{"compound": "Fe5GaAl4", "space_group": "P4/mmm", "method": "r²SCAN", "energy width of the hyperbolic regime [eV]": 0.00, "metric chroma (C*)": 4, "CIELAB lightness": 78, "CIELAB red–green component": -1, "CIE b*": 4, "lowest principal plasma energy [eV]": 1.75}
{"compound": "Al₁₀Si₂O₁₉", "space_group": "Pm", "method": "r2SCAN+rVV10", "G [GPa]": 70, "E-modulus [GPa]": 177}
{"compound": "Lu2WO6", "space_group": "P2/c", "method": "HSE06", "calculated smallest direct band-gap energy Eg,dir [eV]": 4.75, "calculated band gap including spin-orbit coupling [eV]": 4.66}
{"compound": "ordered SiTe₀.₅S₀.₅", "space_group": "P2₁/m", "method": "r²SCAN", "bulk modulus [GPa]": 19}
{"compound": "InTe", "space_group": "P63/mmc", "system": "temperature: 600, bands: hse06, carriers: holes, doping: 19", "method": "strained cells' levels (r2SCAN, without spin-orbit coupling)", "deformation potential constant for holes [eV]": 2.5}
{"compound": "Sr₂Sc₂Ge₂O", "space_group": "I4/mmm", "method": "Boltzmann equation in the hybrid HSE06", "coherence fraction κC/κL at room temperature (HSE06, BTE) [%]": 2.09, "HSE06 average phonon linewidth-to-frequency ratio at room temperature [%]": 1.2}
{"compound": "ordered Ba₀.₅Sr₀.₅Hf₀.₅Zr₀.₅O₃", "space_group": "F4̄3m", "method": "r²SCAN", "mass density [g/cm3]": 6.80, "formation energy with respect to competing phases [meV per atom]": 26, "crystal binding energy relative to isolated atoms [eV/atom]": 6.89}
{"compound": "SrTe3O8", "space_group": "P42/m", "method": "DD-r2SCANH with spin-orbit coupling", "Eg^dir − Eg (DD-r2SCANH) [eV]": 0.05}
{"compound": "Mg2SiO4", "space_group": "Fd-3m", "method": "HSE06", "net magnetization [μ_B/atom]": 0.00}
{"compound": "Mg₃TeSe₂", "space_group": "Cmc2₁", "method": "r²SCAN", "net magnetization [μ_B/atom]": 0.00}
{"compound": "Cs₂SiSe₄", "space_group": "C2/m", "method": "r2SCAN+rVV10", "mass density [g/cm3]": 4.14, "formation energy with respect to competing phases [meV per atom]": -26, "crystal binding energy relative to isolated atoms [eV/atom]": 3.50}
{"compound": "perovskite potassium trifluorozincate", "space_group": "Pm3̄m", "system": "temperature: 300", "observed": "thermal conductivity = 5.5 W/(m K) (295 K)", "method": "HSE06", "κL along c at room temperature (HSE06, phonon BTE) [W/mK]": 2.96}
{"compound": "Ta₅Se₂", "space_group": "I4/mmm", "method": "r²SCAN", "principal plasma energy ratio ħω_p,mid/ħω_p,max": 1, "planar-surface αs [%]": 47, "daylight transmittance at a film thickness of 10 nm [%]": 27, "localized surface plasmon resonance quality factor −ε1/ε2 at 633 nm": 0.00, "reflectivity R(λ = 633 nm) [%]": 51, "reflectivity difference ΔR between polarisations at λ = 633 nm [points]": 6}
{"compound": "Mg₃Nb₂O₈", "space_group": "I4₁/a", "method": "r²SCAN", "E_f [eV/atom]": -2.94}
{"compound": "Sc3Ir2Cu", "space_group": "P-3m1", "method": "r²SCAN", "energy width of the hyperbolic regime [eV]": 0.00, "metric chroma (C*)": 15, "CIELAB lightness": 76, "CIELAB red–green component": 0.00, "CIE b*": 15, "lowest principal plasma energy [eV]": 4.72}
{"compound": "Sc₅Sb₄S", "space_group": "C2/m", "method": "r2SCAN, with independent particles", "k_film(365 nm)": 2.26, "refractive index n of the film at 365 nm": 2.66}
{"compound": "Cu₃SiTe₄", "space_group": "I4̄2m", "method": "r2SCAN+rVV10", "bulk modulus [GPa]": 64}
{"compound": "ZnSiBi₂", "space_group": "I4̄2d", "system": "(312) surface plane", "method": "r2SCAN+rVV10", "surface formation energy [J m⁻²]": 0.60}
{"compound": "CdNi₂O₄", "space_group": "I4₁/amd", "method": "HSE06", "κ-weighted median phonon MFP (HSE06, BTE, 300 K) [nm]": 39.5, "relative weight of four-phonon processes in the scattering of heat-conducting phonons at room temperature with the HSE06 hybrid functional [%]": 4}
{"compound": "SrZnIn₂Sn", "space_group": "I4mm", "method": "r²SCAN", "average volume per atom [Å³/atom]": 26.6}
{"compound": "Cd6MnO8", "space_group": "Fm-3m", "method": "HSE06", "maximum phonon frequency ω_max at Γ (HSE06, no NAC) [cm⁻¹]": 558, "band strength A of the most intense infrared absorption with the HSE06 hybrid functional [km/mol per formula unit]": 3387, "volume-normalized sum of all IR mode intensities calculated with HSE06 [km/mol per Å³]": 46.92, "fraction of the total IR intensity in the strongest line (HSE06) [%]": 36}
{"compound": "Hf2AlC MAX phase", "space_group": "P63/mmc", "method": "LDA", "net magnetization [μ_B/atom]": 0.00}
{"compound": "strontium orthogermanate", "space_group": "P2₁/c", "method": "r²SCAN", "bulk modulus [GPa]": 88}
{"compound": "TlCoF₅", "space_group": "C2/c", "method": "r2SCAN, harmonic", "r2SCAN wavenumber of the lowest Γ-point optical phonon (negative when imaginary) [cm⁻¹]": -14, "highest Γ-point phonon frequency without LO-TO splitting (r2SCAN) [cm⁻¹]": 507, "r2SCAN minimum phonon frequency ω_min over cell-doubling modes (< 0 if imaginary) [cm⁻¹]": -20, "wavenumber of the largest imaginary mode at the r²SCAN level (written as negative, 0 if absent) [cm⁻¹]": -20, "r²SCAN maximum phonon frequency ω_max [cm⁻¹]": 507}